Benchmark for In5Cl9 (R-3c)

### Lattice constant a
| source | value | notes |
|---|---|---|
| DFT (PBEsol) | 12.24 Å | calculated |
| expt. | 12.343 Å | diffraction |

### Lattice constant c
| source | value | notes |
|---|---|---|
| DFT (PBEsol) | 17.4 Å | calculated |
| expt. | 17.831 Å | diffraction |

### Volume
| source | value | notes |
|---|---|---|
| r2SCAN+rVV10 | 26.78 Å³/atom | calculated |
| PET-OMat-S (machine-learned potential) | 31.86 Å³/atom | calculated |
| DFT (PBEsol) | 26.87 Å³/atom | calculated |
| PET-OMAD-S (machine-learned potential) | 26.96 Å³/atom | calculated |
| expt. | 28.01 Å³/atom | diffraction |